Calculated properties

| Formula | Symmetry | observed | Method | Remark | Result |
|---|---|---|---|---|---|
| Na₂Nb₂MoO₆ | No. 20 | - | HSE06 | - | calculated minimum vertical gap between the valence and conduction bands 1.97 eV |
| Ge₂Sb₂Se₅ | No. 164 | - | HSE06 | - | calculated minimum vertical gap between the valence and conduction bands 0.51 eV; calculated E_g (with SOC) 0.44 eV |
| Mn₃(AsO₄)₂ | No. 212 | - | HSE06 | - | calculated minimum vertical gap between the valence and conduction bands 3.06 eV; density 4.77 g/cc; signed distance to the hull of all other phases (positive above) 33 meV/atom |
| SrCa(SO₄)₂ | No. 59 | - | HSE06 | - | calculated minimum vertical gap between the valence and conduction bands 7.80 eV; density 3.20 g/cc; signed distance to the hull of all other phases (positive above) 6 meV/atom |
| TiTa(PO₄)₃ | No. 161 | - | r²SCANh | - | calculated minimum vertical gap between the valence and conduction bands 4.44 eV; calculated E_g (with SOC) 4.42 eV; density 3.63 g/cc; signed distance to the hull of all other phases (positive above) -16 meV/atom |
| K₂W₇S₁₆ | No. 7 | - | HSE06 | - | calculated minimum vertical gap between the valence and conduction bands 2.32 eV |
| Li₃ScO₃ | No. 148 | - | HSE06 | - | calculated minimum vertical gap between the valence and conduction bands 6.75 eV |
| Lu₂Ge₂Se₅ | No. 164 | - | HSE06 | - | calculated minimum vertical gap between the valence and conduction bands 1.17 eV; calculated E_g (with SOC) 1.13 eV |
| NaCaBiWO6 | Pna21 | - | HSE06 | - | calculated minimum vertical gap between the valence and conduction bands 4.20 eV; calculated E_g (with SOC) 3.99 eV |
| GaAsO₄ | No. 82 | - | HSE06 | - | calculated minimum vertical gap between the valence and conduction bands 6.00 eV; calculated E_g (with SOC) 5.66 eV |
| MoSi₇Se₈S₇Cl | No. 1 | - | HSE06 | - | calculated minimum vertical gap between the valence and conduction bands 2.71 eV |
| SnI₂ | No. 164 | SnI2 (layered 2H-PbI2 type (1T) monolayer, P-3m1): band gap = 2.94 eV (monolayer, film, scanning tunnelling spectroscopy) | HSE06 | - | calculated minimum vertical gap between the valence and conduction bands 2.33 eV |
| WReON₃H₂ | No. 6 | - | HSE06 | - | calculated minimum vertical gap between the valence and conduction bands 2.89 eV |
| Cu₆Ge₄Si₆P₁₂S | No. 217 | - | r²SCAN+rVV10 | - | calculated minimum vertical gap between the valence and conduction bands 1.11 eV |
| TaV₂O₆ | No. 136 | - | r²SCAN+U | - | calculated minimum vertical gap between the valence and conduction bands 0.42 eV |
| ThTe₄ | No. 125 | - | HSE06 | - | calculated minimum vertical gap between the valence and conduction bands 1.36 eV; calculated E_g (with SOC) 0.91 eV |
| MgSc₂O₄ | No. 160 | - | HSE06 | - | calculated minimum vertical gap between the valence and conduction bands 5.92 eV; density 3.58 g/cc; signed distance to the hull of all other phases (positive above) 58 meV/atom |
| Cs₂CaH₂Cl₂ | No. 139 | - | HSE06 | - | calculated minimum vertical gap between the valence and conduction bands 5.30 eV |
| Ag₃(SO₄)₄ | No. 122 | - | HSE06 | - | calculated minimum vertical gap between the valence and conduction bands 1.13 eV |
| LiBaF₃ | No. 221 | optical gap = 10.08 eV (single crystal, VUV absorption edge) | r²SCAN | - | calculated minimum vertical gap between the valence and conduction bands 7.40 eV |
| PrClF₂ | No. 164 | - | HSE06 | 4f levels left out | calculated minimum vertical gap between the valence and conduction bands 7.07 eV |
| CsYTe₂ | No. 194 | - | HSE06 | - | calculated minimum vertical gap between the valence and conduction bands 2.79 eV; calculated E_g (with SOC) 1.69 eV |
| Cs₂ZnO₂ | No. 139 | - | HSE06 | - | calculated minimum vertical gap between the valence and conduction bands 3.52 eV; calculated E_g (with SOC) 3.44 eV |
| Mg2SiO4 | Fd-3m | density = 3.55 g/cm³ (γ spinel, 298 K, magnesium end-member); Mg2SiO4 (forsterite, Pnma): band gap = 8.7 eV (300 K, normal-incidence specular reflectance) | r²SCAN0 | - | calculated minimum vertical gap between the valence and conduction bands 8.54 eV; density 3.63 g/cc; signed distance to the hull of all other phases (positive above) 52 meV/atom |